ordered MoSe₁.₂₅Te₀.₇₅ in No. 6; PET-OMat-S+D3(BJ) (machine-learned potential); average volume per atom 22 Å^3/atom
In₂NP in No. 156, at 3 GPa; DFT (PBEsol); average volume per atom 19 Å^3/atom
N₆Nb₄TaZr in No. 156, at 5 GPa; DFT (PBE); average volume per atom 11 Å^3/atom
PtPdNi2Si4 in Pm, -2% biaxial strain in the (100) plane; DFT (PBE); average volume per atom 13 Å^3/atom
B₃O₆Y in No. 72, -1.2% biaxial strain in the (100) plane; r2SCAN meta-GGA; average volume per atom 10 Å^3/atom
Hf2TiN3 in Immm, -1.5% biaxial strain in the (010) plane; DFT (PBEsol); average volume per atom 10 Å^3/atom
Pb4Sb2S5Te2 in R-3m, -2.4% uniaxial strain along [1-100]; vdW-DF-cx; average volume per atom 28 Å^3/atom
HfO₈SiZr₂ in No. 47; DFT (PBEsol); average volume per atom 12 Å^3/atom
B2 HfPt; MACE-MPA-0 (machine-learned potential); average volume per atom 19 Å^3/atom [measured: volume = 16.85 Å³/atom (diffraction)]
Ir₂Si₂Th in No. 129; SevenNet-0 (machine-learned potential); average volume per atom 18 Å^3/atom
ordered KTa₀.₅Nb₀.₅O₃ in No. 99; DFT (PBE); average volume per atom 13 Å^3/atom
Te₈VZr in No. 89; DFT (PBEsol); average volume per atom 29 Å^3/atom